CaMn2Si2O8 (space group P1) by PBE+U => net magnetic moment μ 0.6 μ_B/atom
Co2NiAgAl4 (space group Pmmm), -0.5% uniaxial strain along [100] by DFT (PBEsol) => net magnetic moment μ 0.1 μ_B/atom
MnFeNi6 (space group P4/mmm), (001)-plane biaxial strain: +1.6% by r2SCAN meta-GGA => net magnetic moment μ 1.4 μ_B/atom
Fe2Ni (space group P-3m1) by WC => net magnetic moment μ 1.9 μ_B/atom
MgCu5O6 (space group P3m1) by BLYP => net magnetic moment μ 0.0 μ_B/atom
MnCoGa2 (space group I4/mmm), -2.25% strain along [001], no Poisson relaxation by DFT (PBE) => net magnetic moment μ 0.0 μ_B/atom [observed: unstrained MnCoGa2 (Fm-3m): saturation moment per atom 0.335 μB (5 K, magnetometry)]
PbFe2TiO6 (space group R3) by PBE+U => net magnetic moment μ 0.0 μ_B/atom
BaSrRu2O6 (space group Fm-3m) by HSE06 hybrid DFT => net magnetic moment μ 0.4 μ_B/atom
FeNiO2 (space group P4/mmm) by r²SCAN+rVV10 => net magnetic moment μ 1.5 μ_B/atom
Mn2Co3Ni3 (space group Pmm2), +4.5% shear, axes [100] and [001] by DFT (PBEsol) => net magnetic moment μ 0.9 μ_B/atom
LiMnF3 (space group Pccn) by r2SCAN meta-GGA => net magnetic moment μ 1.0 μ_B/atom
PtNi2 (space group Immm) by DFT (PBEsol) => net magnetic moment μ 0.6 μ_B/atom